Simulation summary

formula  symmetry  system  experimental value  method  atomic volume [Å³/atom]
NaTaN2  R-3m  -  -  SCAN  11.8
rhombohedral Sb  -  -1% equibiaxial strain in (0001)  unstrained Sb (R-3m): volume = 30.20 Å³/atom (diffraction)  vdW-DF-cx  30.8
PbTiSe3  P4mm  -  -  SevenNet-0 (machine-learned potential)  28.4
GaAl3P2As2  P-4m2  -  -  WC  21.7
B2 RhAl  Pm-3m  -  -  r2SCAN meta-GGA  13.2
B2 MgAg  Pm-3m  -  volume = 18.16 Å³/atom (diffraction)  r2SCAN meta-GGA  18.0
delafossite CuGaO2  R-3m  uniaxially strained by +3.6% along [0001]  unstrained CuGaO2 (R-3m): volume = 11.32 Å³/atom (diffraction)  PET-OMat-S+D3(BJ) (machine-learned potential)  11.3
CaSnN2  R-3m  -  -  BLYP  20.7
WC-type VN  -  -  VN (Fm-3m): volume = 8.82 Å³/atom (293 K, diffraction)  r2SCAN meta-GGA  8.5
rock salt PbSe  -  -  volume = 28.71 Å³/atom (diffraction)  DFT (PBE)  29.9
γ-TiAl  P4/mmm  uniaxially strained by -1.6% along [110]  -  EAM (force field)  16.7
MgGeN2  R3m  +1.5% equibiaxial strain in (0001)  -  DFT (PBEsol)  12.3
HfSiC2  P-4m2  uniaxially strained by -1% along [100]  -  DFT (PBEsol)  12.9
D022 TiAl3  -  at 3 GPa  -  PET-OMat-S (machine-learned potential)  15.4
IrO2  P42/mnm  +1.2% biaxial strain in the (001) plane  unstrained IrO2 (P42/mnm): volume = 10.68 Å³/atom (diffraction)  DFT (PBE)  11.0
AlSb  F-43m  -  volume = 28.86 Å³/atom (diffraction)  PBEsol+D3  29.2